We ran DFT-PBEsol on Co2 Rh1 Ru1 (Cm) (-1% biaxial strain in the (010) plane) and found that its density of states within about 0.2 eV of the Fermi level is 1.284 states/eV per atom, its mean Fermi velocity is 2.732 10⁵ m/s, its spin polarisation near the Fermi level is 2.17 % and its largest spin moment on one atom is 1.377 μB.
When Co1 Fe9 Pd1 Pt1 (Pm) (+1.6% uniaxial strain along [001]) is calculated with DFT-PBEsol, the longest distance from Pd to its first shell of neighbours is 3.213 Å and the mean transverse strain is -0.567 %.
Experimentally, unstrained HfO2 (P21/c) has a volume of 11.53 Å³/atom (diffraction). We ran PET-OMAD-S+D3(BJ) (machine-learned potential) on rutile hafnium oxide (+1.2% uniaxial strain along [100]) and found that its volume is 12.2 Å³ per atom.
We ran HSE06@PBE on S3 Se1 Zn4 (P3m1) (+2% uniaxial strain along [0001]) and found that its computed band gap is 2.76 eV.
When As2 Mn2 Sr1 (P-3m1) (+2% biaxial strain in the (0001) plane) is calculated with DFT-PBEsol (remark: not the ground state), the volume is 20.3 Å³ per atom.
We ran DFT-PBEsol on C3 Ge4 Si1 (P3m1) and found that its lattice constant a is 3.429 Å, its lattice constant c is 11.61 Å, its density is 4.983 g/cm³ and its mean distance to the nearest neighbour is 2.045 Å.
When N3 Nb2 Ti1 (P2/m) is calculated with PW91, the formation energy is -1.48 eV per atom.
When Nb1 Ru4 Ta1 Ti2 (P4/mmm) (-1% uniaxial strain along [110]) is calculated with DFT-PBE, the energy relative to the unstrained cell is 0.977 meV/atom and the uniaxial stress, positive in tension is -1.956 GPa.